Calculations on hexagonal Zr5Sn3 (P63/mcm, no. 193) with r2SCAN yield a mean atomic volume of 22.8 Å³ per atom.

With r2SCAN+rVV10, we obtain for LaMnO3 (Pnma) a mean atomic volume of 11.9 Å³ per atom. In experiments on it, the volume is 12.12 Å³/atom (diffraction).